| compound | symmetry | case | expt. | method | remark | result |
|---|---|---|---|---|---|---|
| InAl4As4Bi | R3m | - | - | DFT-PBEsol | - | softest optical mode frequency at q = 0 (negative if unstable) 30.66 1/cm; orientation-averaged phonon thermal conductivity at 300 K 13.45 W m⁻¹ K⁻¹; in-plane (⊥ c) lattice thermal conductivity at 300 K 17.03 W m⁻¹ K⁻¹; Tr(κL)/3 at 300 K with zero isotopic mass variance 13.46 W m⁻¹ K⁻¹ |
| ScCuS2 | R-3m | - | - | N12 | without LO-TO splitting | top zone-centre optical mode 434 1/cm |
| CdInAsS | R3m | [0001] axis strained uniaxially by +1.5% | - | MACE-MPA-0 (machine-learned potential) | - | ΔE vs. the undeformed cell 1.584 meV/atom; σ (uniaxial, tension positive) 1.208 GPa |
| YPtSb | F-43m | -2.25% uniaxial strain along [111] | - | DFT-r2SCAN | - | ΔE vs. the undeformed cell 5.414 meV/atom; σ (uniaxial, tension positive) -3.275 GPa |
| CuZr2N | R-3m | - | - | PET-OMat-S (machine-learned potential) | - | bulk modulus K 132 GPa |
| Sr2TiPbO6 | Fm-3m | - | - | DFT-PBEsol | - | me* 0.38 m0 |
| BiSI | P21/m | on the lattice of BiSBr | BiSI (Pnma): highest zone-centre phonon = 284 cm⁻¹ (film, Raman) | vdW-DF-C09 | without LO-TO splitting | top zone-centre optical mode 266 1/cm |
| KRbLaYTe4 | P2/m | biaxial ε∥ = +0.8%, (001) plane | - | DFT-HSE06 | - | calculated smallest direct gap 2.196 eV; ΔE vs. the undeformed cell 0.847 meV/atom; average in-plane stress (tensile positive) 0.437 GPa |